{"compound": "SrPt6B4", "space_group": "P-3m1, trigonal", "method": "r2SCAN", "V/N [Å³ per atom]": 15.7}
{"compound": "Ti30V6C36O", "space_group": "Cm", "system": "no spin", "method": "r2SCAN", "V/N [Å³ per atom]": 9.9}
{"compound": "YAuTe2", "space_group": "Cm, monoclinic", "method": "r2SCAN", "V/N [Å³ per atom]": 30.7}
{"compound": "Zn2SnGeAs4", "space_group": "I-4, tetragonal", "method": "r2SCAN+rVV10", "V/N [Å³ per atom]": 23.6}
{"compound": "Gd3RuO7", "space_group": "Cmc21, orthorhombic", "method": "r2SCAN", "V/N [Å³ per atom]": 13.2, "measured": "Gd3RuO7 (Cmcm): volume = 13.11 Å³/atom (diffraction)"}
{"compound": "GdZnSn2", "space_group": "P4/nmm, tetragonal", "method": "r2SCAN", "V/N [Å³ per atom]": 23.6}
{"compound": "Gd2Te5", "space_group": "Cmcm", "method": "vdW-DF-cx", "V/N [Å³ per atom]": 29.1}
{"compound": "Nb16H", "space_group": "P-4m2, tetragonal", "system": "NSP calculation", "method": "r2SCAN", "V/N [Å³ per atom]": 17.2}
{"compound": "CaCu2Si", "space_group": "P63/mmc, hexagonal", "method": "r2SCAN", "V/N [Å³ per atom]": 17.7}
{"compound": "LiNb4S8", "space_group": "R3m, rhombohedral", "method": "r2SCAN", "V/N [Å³ per atom]": 19.4}
{"compound": "Ag7MgCd4Ge4S16", "space_group": "P1, triclinic", "method": "r2SCANh", "V/N [Å³ per atom]": 23.1}
{"compound": "Ba3ZrNb5O12", "space_group": "P4/nmm, tetragonal", "method": "r2SCAN", "V/N [Å³ per atom]": 13.7}
{"compound": "Nb3Se2", "space_group": "I4/mmm, tetragonal", "method": "rev-vdW-DF2", "V/N [Å³ per atom]": 19.5}
{"compound": "Ba2PtCu", "space_group": "P63/mmc, hexagonal", "method": "vdW-DF-cx", "V/N [Å³ per atom]": 34.7}
{"compound": "Bi8SnGe7Se20", "space_group": "P3m1, trigonal", "method": "r2SCAN+rVV10", "V/N [Å³ per atom]": 26.3}
{"compound": "Y3VO6", "space_group": "Ia-3, cubic", "method": "r2SCAN+U", "V/N [Å³ per atom]": 13.7}